Q: What does rSCAN give for TiFeIrGa (F-43m)?
A: The computed band-gap energy is 0.2 eV.

Q: What does PBEsol give for ordered Hf0.5Zr0.5Ge2 (C2/m) (2/2 SL)?
A: The computed band-gap energy is 0.0 eV.

Task: estimate the mTASK result for ordered Pd2Ge0.5Si0.5 (P4/mmm).
Answer: computed band-gap energy 0.0 eV

Q: What does DD-RSH-CAM give for alpha-cristobalite germanium(IV) oxide (P41212)?
A: The computed band-gap energy is 7.9 eV.
In the lab, GeO2 (rutile, P42/mnm) shows a band gap of 4.6 eV (single crystal, spectroscopic ellipsometry).

Q: What does PBEsol give for D0a Cu3Al?
A: The computed band-gap energy is 0.0 eV.

Task: estimate the PBEsol+DMFT result for Co1 Ir2 Mn1 (P4/mmm).
Answer: computed band-gap energy 0.0 eV

Task: estimate the r²SCAN+D3(BJ) result for ordered Ta0.5Nb0.5Te2 (P3m1) (2/2 SL).
Answer: computed band-gap energy 0.0 eV

Q: What does HSE06 give for La2 Mg1 Pb1 (Fm-3m)?
A: The computed band-gap energy is 0.0 eV.

Q: What does PBEsol+DMFT give for cubic Laves phase ZrMn2?
A: The computed band-gap energy is 0.0 eV.

Task: estimate the HSE06 result for As1 Ir2 La1 Si1 (I4mm).
Answer: computed band-gap energy 0.0 eV

Task: estimate the HISS+SOC result for WV2Re2Al (Pm) (2 + 2 superlattice).
Answer: computed band-gap energy 0.0 eV

Q: What does HSE06 give for Ge1 La2 P1 Te2 Y2 (Cmmm) (1/1 SL)?
A: The computed band-gap energy is 0.0 eV.

Q: What does HSE06 give for ordered Mg0.5Zn0.5SnSb2 (I-4) (1/1 SL)?
A: The computed band-gap energy is 0.7 eV.

Q: What does SOGGA11 give for Nb2Mo4Co3Ru3 (Pmm2) (1 + 1 superlattice)?
A: The computed band-gap energy is 0.0 eV.

Q: What does HSE06 give for Ca1 Ce3 Se4 (Cmmm)?
A: The computed band-gap energy is 0.0 eV.

Task: estimate the HSE06 result for TiW2N (P4/nmm) (remark: doubtful: the cell isn't fully relaxed).
Answer: computed band-gap energy 0.0 eV

Q: What does HSE12s give for Cu1 Ge1 Ni1 Zn2 (P2/c) (2/2 SL)?
A: The computed band-gap energy is 0.0 eV.

Q: What does DD-RSH-CAM give for ZrSnSi2O8 (I-4) (1 + 1 superlattice)?
A: The computed band-gap energy is 6.0 eV.

Q: What does PBEsol give for VCoSiGe (P21/m) (2 + 2 superlattice)?
A: The computed band-gap energy is 0.0 eV.

Task: estimate the PBEsol result for ordered Hf0.5Ti0.5PdNiAl (Pmn21) (2/2 SL).
Answer: computed band-gap energy 0.0 eV

Task: estimate the HSE06 result for As1 Mg1 P1 Si1 (I212121) (1/1 SL).
Answer: computed band-gap energy 1.9 eV

Task: estimate the r²SCAN+SOC result for Al1 Nb1 (P4/mmm).
Answer: computed band-gap energy 0.0 eV

Q: What does HSE06 give for ordered Hf0.5Zr0.5N (P63/mmc)?
A: The computed band-gap energy is 0.0 eV.

Q: What does r2SCAN give for FeNi4 (I4/m)?
A: The computed band-gap energy is 0.0 eV.